First-principles data

Compound  Space group  System  Theory  Result  measured
distrontium cerium oxide(111) slab  Pbam  -  r2SCAN  γ_surf 0.90 J/m2  -
zinc blende ZnS  -  -  a model fitted to full electron-phonon transport (PBEsol, on bands fitted to HSE06's, with spin-orbit coupling)  peak directionally averaged thermoelectric power factor for holes, predicted by a model fit to full matrix elements 11 μW/(cm K²)  -
LaMg2ZnP3  P63/mmc  -  r2SCAN's bands fitted to HSE06's (with spin-orbit coupling)  SOC-included HSE06 gap of the input bands 1.08 eV  -
Cr5S2Se6(0001) slab  P-3m1  -  r2SCAN  vacuum work function 5.10 eV  -
Ge4SeTh5  Immm  -  r2SCAN  G-modulus 51 GPa; elastic modulus 128 GPa  -
Mo3Ti5  R-3m  -  r2SCAN  formation energy per atom -0.09 eV atom⁻¹  -
Cd2SiS4  I-4  temperature: 600, bands: hse06, carriers: holes, doping: 19  AMSET without the carriers' screening of phonons (r2SCAN's bands fitted to HSE06's, with spin-orbit coupling)  thermoelectric power from AMSET for 10¹⁹ holes/cm³ at 600 K 460 μV K⁻¹; maximum p-type power factor at 600 K from AMSET 4.3 μW/(cm K²); AMSET best-axis power factor S²σ at optimal hole doping at 600 K 6.1 μW/(cm K²); best-to-worst-axis S²σ ratio at 600 K from AMSET, at the hole concentration that maximises the best-axis S²σ 7.2; dimensionless figure of merit at 600 K, optimized over hole concentration, for an assumed phonon thermal conductivity 0.23  -
thortveitite (scandium pyrosilicate)  C2/m  temperature: 300  r2SCAN  r2SCAN BTE lattice thermal conductivity along c at 300 K 10.67 W m-1 K-1  thermal conductivity = 9.3 W/(m K) (polycrystal, 295 K, steady-state thermoreflectance)
Al2Te6Zn3  C2  -  HSE06  calculated min. direct gap 2.47 eV  -
SrTi2Bi2O  P4/mmm  -  r2SCAN+rVV10  density ρ 7.48 g/cc; decomposition energy (negative if stable) 28 meV/atom; E_coh 4.66 eV atom⁻¹; DOS(E_F) 0.22 per eV per atom  -
AgAsCa  P-62m  -  r2SCAN  luminous transmittance in daylight (10 nm film) 34 %; LSPR quality factor −ε′/ε″ (λ = 300 nm) 0.0369; spectral reflectance at 300 nm 46 %; variation of reflectance R with polarisation at 300 nm 8 points  -
HgOTm  P4/nmm  -  r2SCAN  bulk elastic modulus 78 GPa  -
B2TiV  Amm2  -  r2SCAN  total magnetic moment per atom 0.00 μB per atom  -
Ti2Be2Ga  P4/mbm  -  r2SCAN  total magnetic moment per atom 0.00 μB per atom  -
xenotime-type holmium(III) arsenate(100) slab  -  -  r2SCAN+rVV10  γ_surf 0.90 J/m2  -
Co2Sc7Te2(001) slab  Imm2  -  r2SCAN  γ_surf 0.98 J/m2  -